C4H4MnN8O2 (P21/c): calculated and measured properties

Volume. Calculations give 10.4 Å³/atom with r2SCAN+rVV10. Experiment gives 10.94 Å³/atom (293 K, diffraction).